DFT results

[DFT-HSE06] Co4Zn3Ga7 in P63/mmc: calculated Eg = 0.0 eV
[DFT-HSE06] Rb2Te3 in Immm: calculated direct gap Eg^dir = 1.30 eV
[GW (G0W0@r²SCAN)] Li₂Mg₃BeIn₂Te₈ in C2, no. 5, start: r²SCAN: calculated Eg = 3.2 eV
[DFT-HSE06] ScAlO₃ (scandium aluminate) in P6₃/mmc, no. 194: ΔEf = -3.4 eV atom⁻¹
[r²SCAN+rVV10] Mg₃Cd₃Te₂Se₄ in P4̄m2, no. 115, (116) face: ionization potential = 6.1 eV
[DFT (LDA)] Ti₂AuC in P4/nmm, no. 129: modulus of rigidity (G) = 89 GPa, elastic modulus = 234 GPa
[DFT-r2SCAN] Tl₂Ti₂O₇ in Fd3̄m, no. 227: modulus of rigidity (G) = 41 GPa, elastic modulus = 114 GPa
[DFT-r2SCAN] PdCdSb in F-43m, (111) surface: surface energy γ = 0.7 J/m^2
[G0W0@r²SCAN (with r²SCAN's spin-orbit coupling added)] In₂(O₂)F₄ in C2/m, no. 12: calculated minimum direct band gap (G0W0+SOC) = 5.12 eV, calculated difference between the direct and fundamental band gaps (G0W0+SOC) = 0.27 eV
[DFT-r2SCAN] Hf₂Sb in Pnnm, no. 58: volume = 22 A^3/atom
[r²SCAN+U] MnSiAs2O6 in P-1, neutral O vacancy: vacancy-induced Δμ_tot = 0.00 μ_B
[DFT-r2SCAN] rock-salt SrTe in Fm-3m: modulus of rigidity (G) = 22 GPa, elastic modulus = 56 GPa
[DFT-r2SCAN] CrRe₂N₂ in Pbcm, no. 57, (013) face: surface energy γ = 2.5 J/m^2
[DFT-HSE06] MgHfTe₃ in R3̄, no. 148: calculated Eg = 1.0 eV
[r²SCAN+rVV10] Li2CaSiS4 in I-42m: magnetic moment = 0.0 μ_B/atom
[DFT-PBEsol] Ba₈Ga₃ in P1̄, no. 2, (001) face (remark: perhaps lowered by a distortion): surface energy γ = 0.4 J/m^2
[DFT-r2SCAN] Ge₄Si₅O₁₈ in C2, no. 5: volume = 13 A^3/atom
[DFT-r2SCAN] Ba₃CaTi₄O₁₂ in Im3̄m, no. 229: magnetic moment = 0.0 μ_B/atom
[DFT-r2SCAN] Li2ScHfN3 in P21/m: crystallographic density Dx = 6.42 g/cm³, cohesive energy (E_coh) = 5.58 eV atom⁻¹
[DFT-r2SCAN] CaLaAlTiO₆ in R3, no. 146: magnetic moment = 0.0 μ_B/atom
[r²SCAN+rVV10] wurtzite indium phosphide: volume = 25 A^3/atom [measured: InP (F-43m): volume 25.41 Å³/atom (diffraction)]
[DFT-r2SCAN] SrSO₄ (strontium sulfate) in P2₁/c, no. 14: magnetic moment = 0.0 μ_B/atom
[DFT-r2SCAN] Ni₆Ge₃Sb in Amm2, no. 38: volume = 13 A^3/atom
[DFT-HSE06] SrLaAlTiO₆ in P4bm, no. 100: calculated Eg = 3.4 eV
[r²SCAN+rVV10] NaYGaSbO6 in Pc: modulus of rigidity (G) = 86 GPa, elastic modulus = 221 GPa
[RPBE] Ti₂Al₄C₅ in R3̄m, no. 166, (0001) face: H adsorption energy (RPBE) = -0.18 eV
[r²SCAN+rVV10] KPt₄Ga₃ in P4/mmm, no. 123, face: (0 0 1) (remark: with most of the surface rearranged): weighted surface energy of the Wulff shape = 1.07 J/m^2, area fraction of the dominant facet family in the Wulff shape = 35 %, Wulff shape flatness = 1.39, degree of elongation of the equilibrium particle shape = 1, particle sphericity from the Wulff construction = 0.91, formation energy at a particle size of 5 nm = -0.377 eV atom⁻¹
[DFT-r2SCAN] Ti₃Al₂₅ in R3̄m, no. 166: energy above the convex hull of competing phases = 26 meV atom⁻¹, electronic density of states at the Fermi level N(EF) = 0.39 per eV per atom
[DFT-r2SCAN] MgPd₄ in I4/m, no. 87, (001) face: E_vac − EF = 4.6 eV
[r²SCAN+rVV10] Ta₂WMo₂O₁₄ in Pmn2₁, no. 31: crystallographic density Dx = 6.06 g/cm³, energy above the convex hull of competing phases = 25 meV atom⁻¹, cohesive energy (E_coh) = 6.55 eV atom⁻¹
[DFT-HSE06] Ba8SnO6 in Amm2 (remark: without spin-orbit coupling): calculated Eg = 0.1 eV
[DFT-r2SCAN] Sc₁₅CmO₂₄ in R3̄, no. 148: crystallographic density Dx = 4.45 g/cm³, energy above the convex hull of competing phases = 22 meV atom⁻¹, cohesive energy (E_coh) = 7.13 eV atom⁻¹